PET-OMAD-S (machine-learned potential) predicts that MoSi<sub>3</sub>C<sub>4</sub> (space group P3m1) has a mean atomic volume of 11 Å³/atom.
revPBE predicts that molybdenum (space group Im-3m) (under uniaxial strain of +3% in the [111] direction) has a mean atomic volume of 16 Å³/atom. In experiments on unstrained Mo (Im-3m), the volume is 15.59 Å³/atom (diffraction).
DFT-PBE gives VAl<sub>2</sub> (space group P6/mmm) a mean atomic volume of 15 Å³/atom.
DFT-r2SCAN predicts that TaZrC2 (space group P4/mmm) has a mean atomic volume of 12 Å³/atom.
DFT-PBEsol predicts that Li<sub>2</sub>CaPbO<sub>4</sub> (space group I-42m) has a mean atomic volume of 12 Å³/atom.
rVV10 gives WVN<sub>2</sub> (space group P-6m2) a mean atomic volume of 10 Å³/atom.
DFT (LDA) gives ZrHfC (space group R3m) a mean atomic volume of 16 Å³/atom.
PET-MAD-S 1.6+D3(BJ) (machine-learned potential) predicts that hexagonal LiO (space group P63/mmc) (at 4.5 GPa) has a mean atomic volume of 7 Å³/atom. As measured, LiO (P63/mmc) at ambient pressure has a volume of 8.47 Å³/atom (diffraction).